Calculations on PbSn2Si (#187) (uniaxial strain ∥ [0001]: -2%) with HSE06 (remark: without LO-TO splitting) yield a top zone-centre optical mode of 427 cm⁻¹.
With PET-OMat-S (machine-learned potential), we obtain for MnCr3Hf2 (#166) (uniaxial strain ∥ [11-20]: +2.4%) (remark: without LO-TO splitting) a top zone-centre optical mode of 339 cm⁻¹.
Calculations on CrCoGe (P63/mmc) with HSE06 (remark: without LO-TO splitting) yield a top zone-centre optical mode of 287 cm⁻¹.
Calculations on Pb2SrBaO6 (#44) with HISS (remark: without LO-TO splitting) yield a top zone-centre optical mode of 706 cm⁻¹.
Calculations on AlSe (#166) with vdW-DF2 (remark: without LO-TO splitting) yield a top zone-centre optical mode of 441 cm⁻¹.
Calculations on Zr2NiAl8 (P4/mmm) with HSE06 (remark: without LO-TO splitting) yield a top zone-centre optical mode of 382 cm⁻¹.
With PET-MAD-S 1.6 (machine-learned potential), we obtain for MoSbAs (#36) (remark: without LO-TO splitting) a top zone-centre optical mode of 262 cm⁻¹.
Calculations on Sc4CaSrO8 (#216) with PET-OMat-S (machine-learned potential) (remark: without LO-TO splitting) yield a top zone-centre optical mode of 621 cm⁻¹.
With r2SCAN, we obtain for Ni10SnMn (#12) (remark: without LO-TO splitting) a top zone-centre optical mode of 296 cm⁻¹.
With PBEsol, we obtain for SnTlScBr6 (#149) (uniaxial strain ∥ [1-100]: -0.75%) (remark: without LO-TO splitting) a top zone-centre optical mode of 229 cm⁻¹.
Calculations on Pb2SeTe (#164) with MACE-MPA-0 (machine-learned potential) (remark: without LO-TO splitting) yield a top zone-centre optical mode of 126 cm⁻¹.
With PBEsol, we obtain for Ni3Ge (#194) (uniaxial strain ∥ [1-100]: -2.4%) (remark: without LO-TO splitting) a top zone-centre optical mode of 310 cm⁻¹.
Calculations on TiRhCu (C2/c) (+4.5% biaxial strain in the (010) plane, other dimensions held) with HSE06 (remark: without LO-TO splitting) yield a top zone-centre optical mode of 238 cm⁻¹.
With SevenNet-l3i5+D3(BJ) (machine-learned potential), we obtain for SbBr3 (#2) (at p = 3 GPa) (remark: without LO-TO splitting) a top zone-centre optical mode of 189 cm⁻¹.
Calculations on LaYCo (Immm) with PET-OMat-S (machine-learned potential) (remark: without LO-TO splitting) yield a top zone-centre optical mode of 174 cm⁻¹.
Calculations on YLaO4 (#1) (under biaxial strain of +3% in the (010) plane) with PBEsol (remark: without LO-TO splitting) yield a top zone-centre optical mode of 851 cm⁻¹.
Calculations on Ta3Se (#223) with HSE03 (remark: without LO-TO splitting) yield a top zone-centre optical mode of 246 cm⁻¹.
Calculations on NbMn4Cd (F-43m) with HSE06 (remark: without LO-TO splitting) yield a top zone-centre optical mode of 382 cm⁻¹.
With r2SCAN, we obtain for InLaSi2 (#164) (remark: without LO-TO splitting) a top zone-centre optical mode of 308 cm⁻¹.
Calculations on NbTaTi2C4 (#10) with PBEsol (remark: without LO-TO splitting) yield a top zone-centre optical mode of 725 cm⁻¹.
With r2SCAN, we obtain for Rb2Sc2F4Br3Cl (I4mm) (-3% biaxial strain in the (001) plane) (remark: without LO-TO splitting) a top zone-centre optical mode of 659 cm⁻¹.
With PBEsol, we obtain for SnBaN2 (#129) (remark: without LO-TO splitting) a top zone-centre optical mode of 631 cm⁻¹.
With r2SCAN, we obtain for anatase TiO2 (+4.5% shear, axes [001] and [100]) (remark: without LO-TO splitting) a top zone-centre optical mode of 635 cm⁻¹. Experiment gives unstrained TiO2 (anatase, I41/amd) a highest zone-centre phonon of 639 cm⁻¹ (powder, Raman).
Calculations on Mo2W2Se7S (Cm) with GFN1-xTB (tight binding) (remark: doubtful: it relaxed to a cell whose proportions differ from the given one's by over 8%; without LO-TO splitting) yield a top zone-centre optical mode of 352 cm⁻¹.